Computed values

At the revTPSS level, zinc-blende SiGe [F-43m] (at 1 GPa) shows a mean atomic volume of 21.3 A^3/atom. At the PBEsol level, PbGeC2 [P-4m2, No. 115] (-2% uniaxial strain along [110]) shows a mean atomic volume of 14.7 A^3/atom. At the PBEsol level, cobalt fluoride [P42/mnm, No. 136] shows a mean atomic volume of 11.3 A^3/atom. In the lab, CoF2 (P42/mnm) shows a volume of 11.69 Å³/atom (diffraction). At the SevenNet-0 (machine-learned potential) level, Y2HfGeO7 [Cm, No. 8] (+0.8% uniaxial strain along [010]) shows a mean atomic volume of 15.5 A^3/atom. At the SevenNet-l3i5 (machine-learned potential) level, GaAl3P2As2 [Pmm2] shows a mean atomic volume of 22.0 A^3/atom. At the MACE-MPA-0 (machine-learned potential) level, Co2NiSi6 [Immm, No. 71] (+1.5% uniaxial strain along [001]) shows a mean atomic volume of 13.1 A^3/atom. According to MACE-MPA-0 (machine-learned potential), BaSrHfTiO6 [Pmmm, No. 47] (+0.75% uniaxial strain along [001]) has a mean atomic volume of 13.6 A^3/atom. At the PBEsol level, Si3GeSn2 [Imm2, No. 44] shows a mean atomic volume of 24.8 A^3/atom. At the PET-OMat-S (machine-learned potential) level, CuCd4As3 [P-6m2, No. 187] (at 0.5 GPa) shows a mean atomic volume of 22.7 A^3/atom. According to EAM (force field), NiCoAl [F-43m, No. 216] (-1.5% biaxial strain in the (001) plane) has a mean atomic volume of 13.2 A^3/atom. According to GFN1-xTB (tight binding), GaAl2As3 [P3m1] has a mean atomic volume of 22.4 A^3/atom. According to PBEsol, Cs2LiInI6 [P4/mmm, No. 123] (at 1 GPa) has a mean atomic volume of 38.7 A^3/atom. At the PBE level, TiNb2CN2 [I4mm, No. 107] shows a mean atomic volume of 10.6 A^3/atom. According to SCAN, diantimony tetroxide [Fm-3m, No. 225] has a mean atomic volume of 11.9 A^3/atom. In experiments on SbO2 (Pna21), the volume is 12.83 Å³/atom (diffraction). At the PBEsol level, HfCr3N4 [Pm-3m, No. 221] (remark: not the ground state) shows a mean atomic volume of 9.6 A^3/atom. According to PBEsol, TiGeSi [F222, No. 22] (+3% uniaxial strain along [100]) has a mean atomic volume of 15.0 A^3/atom.